Simulation summary

r2SCAN + spin-orbit coupling predicts that conduction-band electrons in AlInZnF6 in Imma, orthorhombic has a Seebeck coefficient at 600 K (doping 1e+18 per cm³) of -706 μV/K, a Seebeck coefficient at 600 K (doping 1e+19 per cm³) of -508 μV/K, a Seebeck coefficient at 600 K (doping 1e+20 per cm³) of -312 μV/K and a Seebeck coefficient at 600 K (doping 1e+21 per cm³) of -133 μV/K.

DFT (r2SCAN) gives ScLiSe2 in R-3m, rhombohedral a rms displacement at 298 K (Li, c) of 0.171 Å, a rms displacement at 298 K (Li, perpendicular to c) of 0.181 Å, a rms displacement at 298 K (Sc, c) of 0.104 Å, a rms displacement at 298 K (Sc, perpendicular to c) of 0.088 Å, a rms displacement at 298 K (Se, c) of 0.092 Å and a rms displacement at 298 K (Se, perpendicular to c) of 0.088 Å.

DFT (r2SCAN) predicts that InLaO3 in P63cm, hexagonal (remark: without LO-TO splitting) has a highest zone-center phonon of 628 cm⁻¹.

HSE06 + spin-orbit coupling gives conduction-band electrons in GaSr2GeN in P21/m, monoclinic a Seebeck coefficient at 900 K (doping 1e+18 per cm³) of 133 μV/K, a Seebeck coefficient at 900 K (doping 1e+19 per cm³) of -172 μV/K, a Seebeck coefficient at 900 K (doping 1e+20 per cm³) of -264 μV/K and a Seebeck coefficient at 900 K (doping 1e+21 per cm³) of -97 μV/K.

r2SCAN+U gives brownmillerite FeMnCa2O5 a rms displacement at 298 K (Ca, a) of 0.094 Å, a rms displacement at 298 K (Ca, b) of 0.078 Å, a rms displacement at 298 K (Ca, c) of 0.086 Å, a rms displacement at 298 K (Mn, a) of 0.055 Å, a rms displacement at 298 K (Mn, b) of 0.083 Å and a rms displacement at 298 K (Mn, c) of 0.056 Å.

r2SCAN+rVV10 predicts that MoV3S8 in Cm, monoclinic (at 300 K) has a median speed (heat carriers along the worst direction) of 1.8 km/s and a median lifetime (heat carriers along the worst direction) of 55 ps.

DFT (r2SCAN) predicts that RbCa(NH2)3 in C2/c has a formation energy of -0.59 eV per atom.

r2SCAN and r2SCAN+rVV10 gives Ba3Se2S in C2/c a static dielectric constant of 12.3.

r2SCAN+rVV10 gives CuLa3SiSe7 in P63, hexagonal (at 600 K) a lattice thermal conductivity within one 100 nm grain (a) of 0.79 W/(m K), a lattice thermal conductivity within one 100 nm grain (b) of 0.79 W/(m K) and a lattice thermal conductivity within one 100 nm grain (c) of 0.96 W/(m K).

DFT (r2SCAN) gives Mo2DyCsO8 in P2/c, monoclinic (at 600 K) a frequency below which heat is carried (50%) of 86 cm-1 and a frequency below which heat is carried (90%) of 805 cm-1.

DFT (r2SCAN) gives L12 GaFe3 a vibrational free energy (50 K) of 38 meV/atom, a vibrational free energy (100 K) of 36 meV/atom, a vibrational free energy (200 K) of 22 meV/atom, a vibrational free energy (298 K) of -1 meV/atom, a vibrational free energy (600 K) of -116 meV/atom and a vibrational free energy (1000 K) of -328 meV/atom.

r2SCAN+U and HSE06 predicts that MnSrBaO4 in I4mm, tetragonal has a highest polar longitudinal frequency of 674 cm-1.

DFT (r2SCAN) gives CrMg3N4 in Pmn21, orthorhombic (remark: without LO-TO splitting) a highest zone-center phonon of 878 cm⁻¹.

r2SCAN+rVV10 gives MnPSe4 in C2/m, monoclinic a mean phonon frequency (Mn) of 234 cm-1, a mean phonon frequency (P) of 255 cm-1 and a mean phonon frequency (Se) of 146 cm-1.

DFT (r2SCAN) gives NbO2 in C2/m (at 300 K) a lattice thermal conductivity (a) of 10 W/(m K), a lattice thermal conductivity (b) of 14 W/(m K) and a lattice thermal conductivity (c) of 9.3 W/(m K). Experiment gives NbO2 (I41/a) a thermal conductivity of 3 W/(m K) (film, 68 nm, in the basal plane, 295 K, time-domain thermoreflectance) and a thermal conductivity of 2.9 W/(m K) (film, 52 nm, along c, 295 K, time-domain thermoreflectance).

DFT (r2SCAN) predicts that BaBAsO5 in P3121, trigonal has a highest phonon frequency of 1127 cm-1, a highest longitudinal phonon frequency at gamma of 1120 cm-1, a mean phonon frequency of 458 cm-1, a Debye temperature of the mean phonon frequency of 880 K, a widest phonon gap of 35 cm-1 and a zero point energy of 85.3 meV/atom.

DFT (r2SCAN) gives BeS in P63mc a powder d of 1.69 pm/V, a largest d with pump and harmonic polarised alike of 3.30 pm/V and a Miller ratio of 0.027 pm/V.

r2SCAN+rVV10 gives CsYHgSe3 in Cmcm a rms displacement along one axis at 298 K (Cs) of 0.153 Å, a rms displacement along one axis at 298 K (Y) of 0.108 Å, a rms displacement along one axis at 298 K (Hg) of 0.140 Å and a rms displacement along one axis at 298 K (Se) of 0.112 Å.

r2SCAN+rVV10 gives In4Se3S in P63mc, hexagonal (at 600 K) a lattice thermal conductivity within one 100 nm grain (a) of 3.3 W/(m K), a lattice thermal conductivity within one 100 nm grain (b) of 3.3 W/(m K) and a lattice thermal conductivity within one 100 nm grain (c) of 0.27 W/(m K).

HSE06 + spin-orbit coupling predicts that conduction-band electrons in Re2BiO6 in C2/c, monoclinic has a Seebeck coefficient at 300 K (doping 1e+18 per cm³) of -11 μV/K, a Seebeck coefficient at 300 K (doping 1e+19 per cm³) of -11 μV/K, a Seebeck coefficient at 300 K (doping 1e+20 per cm³) of -11 μV/K and a Seebeck coefficient at 300 K (doping 1e+21 per cm³) of -6 μV/K.

HSE06 + spin-orbit coupling gives conduction-band electrons in Ba3P3N7 in P2/c, monoclinic a Seebeck coefficient at 900 K (doping 1e+18 per cm³) of -751 μV/K, a Seebeck coefficient at 900 K (doping 1e+19 per cm³) of -553 μV/K, a Seebeck coefficient at 900 K (doping 1e+20 per cm³) of -354 μV/K and a Seebeck coefficient at 900 K (doping 1e+21 per cm³) of -155 μV/K.

hybrid DFT (HSE06) gives MgSe in R3m an electronic permittivity of 4.26, a refractive index of 2.06, a birefringence of 0.014, a reflectance below the gap of 0.120 and an electronic polarisability of 6.47 Å³ per formula unit. As measured, MgSe (phase not stated) has a refractive index of 2.44 (at 589 nm). As measured, MgSe (rock salt, Fm-3m) has an electronic permittivity of 5.9.

DFT (PBEsol) gives Heusler FeCo2Si a phonon-limited resistivity at 300 K of 7.0 μΩ cm.

DFT (r2SCAN) gives NdP3O9 in C2221 an isochoric specific heat at 298 K of 0.538 J/(g K).

DFT (r2SCAN) gives GeSe2O6 in Pa-3, cubic a mean linear thermal expansion at 300 K of 8.2 ppm/K, a mean linear thermal expansion from 300 to 1000 K of 10.1 ppm/K, a fully quasi harmonic thermal expansion at 300 K of 8.4 ppm/K, a mean Gruneisen parameter at 300 K of 0.67, a thermal pressure at 300 K of 1.5 MPa/K and a zero point swelling of 0.90 % of volume.

r2SCAN+rVV10 gives Al2MgTe4 in I-4, tetragonal a mean phonon frequency (Mg) of 226 cm-1, a mean phonon frequency (Al) of 281 cm-1 and a mean phonon frequency (Te) of 100 cm-1.

r2SCAN+rVV10 gives KN2SO2F5 in P21/m, monoclinic (remark: has imaginary modes; without LO-TO splitting) a highest zone-center phonon of 1435 cm⁻¹.

DFT (r2SCAN) predicts that Sr3Ge2O7 in I4/mmm has a highest phonon frequency of 784 cm-1, a highest longitudinal phonon frequency at gamma of 715 cm-1, a mean phonon frequency of 322 cm-1, a Debye temperature of the mean phonon frequency of 618 K, a widest phonon gap of 30 cm-1 and a zero point energy of 59.9 meV/atom.

DFT (r2SCAN) gives CuBaP2O7 in P-1, triclinic a rms displacement along one axis at 0 K (Ba) of 0.038 Å, a rms displacement along one axis at 0 K (Cu) of 0.042 Å, a rms displacement along one axis at 0 K (P) of 0.042 Å and a rms displacement along one axis at 0 K (O) of 0.060 Å.

r2SCAN+rVV10 predicts that SnGa4Ba4Se12 in P-421c, tetragonal (at 600 K) has a lattice thermal conductivity of 0.56 W/(m K), an isotopically pure lattice thermal conductivity of 0.56 W/(m K), a lattice thermal conductivity in 100 nm grains of 0.51 W/(m K), a lattice thermal diffusivity of 0.39 mm²/s, an isochoric heat capacity of 1.42 MJ/(m³ K) and a heat capacity weighted anharmonic linewidth percent of frequency of 3.8.

r2SCAN + spin-orbit coupling gives CuYS2 in Pnma, orthorhombic a undoped conductivity over relaxation time (a, 900 K) of 2.5e-05 ×10¹⁸ per Ω m s, a undoped conductivity over relaxation time (b, 900 K) of 0.00020 ×10¹⁸ per Ω m s and a undoped conductivity over relaxation time (c, 900 K) of 4.8e-05 ×10¹⁸ per Ω m s.

HSE06 + spin-orbit coupling predicts that holes in AlCuSeS in Cc, monoclinic has a Seebeck coefficient at 900 K (doping 1e+18 per cm³) of 732 μV/K, a Seebeck coefficient at 900 K (doping 1e+19 per cm³) of 535 μV/K, a Seebeck coefficient at 900 K (doping 1e+20 per cm³) of 344 μV/K and a Seebeck coefficient at 900 K (doping 1e+21 per cm³) of 186 μV/K.